Simulation summary

[PBEsol] RuPdSi2 (space group P4/mmm): electronic DOS in a window of about ±0.2 eV centered on the Fermi energy = 0.426 states/eV per atom, Fermi-surface average of v_F = 5.284 10⁵ m/s, shear modulus (VRH average) = 57.78 GPa, modulus of elasticity (Hill average) = 159.3 GPa, elastic stiffness constant C11 = 322.4 GPa, elastic stiffness constant C12 = 157.7 GPa
[optB88-vdW] Mg2La (space group Fd-3m): electronic DOS in a window of about ±0.2 eV centered on the Fermi energy = 0.897 states/eV per atom
[PBEsol] Pt2Al3 (space group P-3m1), -1.5% biaxial strain in the (0001) plane: electronic DOS in a window of about ±0.2 eV centered on the Fermi energy = 0.169 states/eV per atom, directionally averaged bare plasma frequency = 5.427 eV, bare in-plane plasma frequency ω_p,ab = 5.912 eV, mean ρ_0 × λ over crystal directions = 17.39 10⁻¹⁶ Ω m², basal-plane ρλ = 14.64 10⁻¹⁶ Ω m², c-axis resistivity scaling figure of merit (ρ_0λ) = 27.80 10⁻¹⁶ Ω m²
[MS2] θ-TaN (space group P-6m2), 6 GPa: electronic DOS in a window of about ±0.2 eV centered on the Fermi energy = 0.028 states/eV per atom
[PBE] W7Ta (space group Pm-3) (remark: doubtful): electronic DOS in a window of about ±0.2 eV centered on the Fermi energy = 0.520 states/eV per atom
[PW91+SOC] MoPt (space group Pmma) (remark: doubtful: the average over energy may be far from the value at the Fermi level itself, and can even change the other way): electronic DOS in a window of about ±0.2 eV centered on the Fermi energy = 0.734 states/eV per atom
[r2SCAN] AlB2-type YB2 (space group P6/mmm): electronic DOS in a window of about ±0.2 eV centered on the Fermi energy = 0.286 states/eV per atom, Fermi-surface average of v_F = 6.518 10⁵ m/s, directionally averaged bare plasma frequency = 5.217 eV, bare in-plane plasma frequency ω_p,ab = 5.403 eV, Drude plasma energy ħω_p along the c axis = 4.825 eV, mean ρ_0 × λ over crystal directions = 12.22 10⁻¹⁶ Ω m²
[PBEsol] Ca2N (space group R-3m): electronic DOS in a window of about ±0.2 eV centered on the Fermi energy = 0.299 states/eV per atom, Fermi-surface average of v_F = 4.594 10⁵ m/s, directionally averaged bare plasma frequency = 2.690 eV, bare in-plane plasma frequency ω_p,ab = 3.225 eV, Drude plasma energy ħω_p along the c axis = 0.952 eV, mean ρ_0 × λ over crystal directions = 31.48 10⁻¹⁶ Ω m² [experiment: plasma energy = 2.78 eV (Drude-Lorentz fit to reflectivity)]
[PBE] rock-salt SnAs, +1% uniaxial deformation along [001]: electronic DOS in a window of about ±0.2 eV centered on the Fermi energy = 0.333 states/eV per atom, Fermi-surface average of v_F = 14.33 10⁵ m/s, energy relative to the unstrained structure = 1.029 meV per atom, σ (uniaxial, tension positive) = 1.326 GPa
[PBE] CaNi2Ge2 (space group I4/mmm): electronic DOS in a window of about ±0.2 eV centered on the Fermi energy = 0.613 states/eV per atom
[LDA] beta-LiAl (space group Fd-3m), at 20 GPa (remark: doubtful): electronic DOS in a window of about ±0.2 eV centered on the Fermi energy = 0.138 states/eV per atom
[r2SCAN] rock-salt LaS: electronic DOS in a window of about ±0.2 eV centered on the Fermi energy = 0.551 states/eV per atom, Fermi-surface average of v_F = 7.277 10⁵ m/s, directionally averaged bare plasma frequency = 5.822 eV, mean ρ_0 × λ over crystal directions = 11.30 10⁻¹⁶ Ω m²
[vdW-DF-C09] alpha-Tl: electronic DOS in a window of about ±0.2 eV centered on the Fermi energy = 0.413 states/eV per atom, Fermi-surface average of v_F = 11.45 10⁵ m/s
[PBEsol] PdZn (space group P4/mmm), using the NiZn cell parameters: electronic DOS in a window of about ±0.2 eV centered on the Fermi energy = 0.180 states/eV per atom, Fermi-surface average of v_F = 11.97 10⁵ m/s, shear modulus (VRH average) = 120.7 GPa, modulus of elasticity (Hill average) = 328.1 GPa, elastic stiffness constant C11 = 574.1 GPa, elastic stiffness constant C12 = 254.0 GPa
[LDA] TaMo (space group P4/nmm): electronic DOS in a window of about ±0.2 eV centered on the Fermi energy = 0.597 states/eV per atom, Fermi-surface average of v_F = 7.191 10⁵ m/s
[r2SCAN] Sc2BC2 (space group I4/mmm): electronic DOS in a window of about ±0.2 eV centered on the Fermi energy = 0.339 states/eV per atom, directionally averaged bare plasma frequency = 3.933 eV, bare in-plane plasma frequency ω_p,ab = 2.987 eV, Drude plasma energy ħω_p along the c axis = 5.345 eV, mean ρ_0 × λ over crystal directions = 15.73 10⁻¹⁶ Ω m², basal-plane ρλ = 20.82 10⁻¹⁶ Ω m²
[PBEsol] CsCl-type LaIn: electronic DOS in a window of about ±0.2 eV centered on the Fermi energy = 0.585 states/eV per atom, Fermi-surface average of v_F = 3.321 10⁵ m/s, shear modulus (VRH average) = 22.08 GPa, modulus of elasticity (Hill average) = 58.36 GPa, elastic stiffness constant C11 = 65.76 GPa, elastic stiffness constant C12 = 48.80 GPa
[PBE] VP (space group P6_3/mmc): electronic DOS in a window of about ±0.2 eV centered on the Fermi energy = 1.013 states/eV per atom
[LDA] BaBi3 (space group Pm-3m) (remark: doubtful): electronic DOS in a window of about ±0.2 eV centered on the Fermi energy = 0.544 states/eV per atom, Fermi-surface average of v_F = 8.361 10⁵ m/s
[r2SCAN] fluorite-type NbH2 (space group Fm-3m), -2.4% uniaxial strain along [001]: electronic DOS in a window of about ±0.2 eV centered on the Fermi energy = 0.321 states/eV per atom, Fermi-surface average of v_F = 5.603 10⁵ m/s, directionally averaged bare plasma frequency = 6.078 eV, bare in-plane plasma frequency ω_p,ab = 6.249 eV, Drude plasma energy ħω_p along the c axis = 5.721 eV, mean ρ_0 × λ over crystal directions = 8.134 10⁻¹⁶ Ω m²
[PBEsol] rock-salt TiN, -2% uniaxial deformation along [111]: electronic DOS in a window of about ±0.2 eV centered on the Fermi energy = 0.399 states/eV per atom, Fermi-surface average of v_F = 7.314 10⁵ m/s, directionally averaged bare plasma frequency = 7.988 eV, bare in-plane plasma frequency ω_p,ab = 7.907 eV, Drude plasma energy ħω_p along the c axis = 8.146 eV, mean ρ_0 × λ over crystal directions = 5.897 10⁻¹⁶ Ω m² [experiment: unstrained TiN (Fm-3m): plasma energy = 7 eV]
[PBEsol] Ga3Pt (space group Pm-3n), using the Ti3Pt cell parameters: electronic DOS in a window of about ±0.2 eV centered on the Fermi energy = 0.390 states/eV per atom
[r2SCAN] HfAu2Al (space group Fm-3m), using the HfAu2In cell parameters: electronic DOS in a window of about ±0.2 eV centered on the Fermi energy = 0.299 states/eV per atom, Fermi-surface average of v_F = 8.385 10⁵ m/s
[r2SCAN+D4] Hg3Sb2 (space group P-3m1): electronic DOS in a window of about ±0.2 eV centered on the Fermi energy = 0.404 states/eV per atom